PbNi(SeO3)2 (Cmc21): calculated and measured properties

Volume: calculated: r2SCAN+U 14.54 Å³/atom; GGA-PBE 15.08 Å³/atom | measured: 14.40 Å³/atom (293 K, diffraction)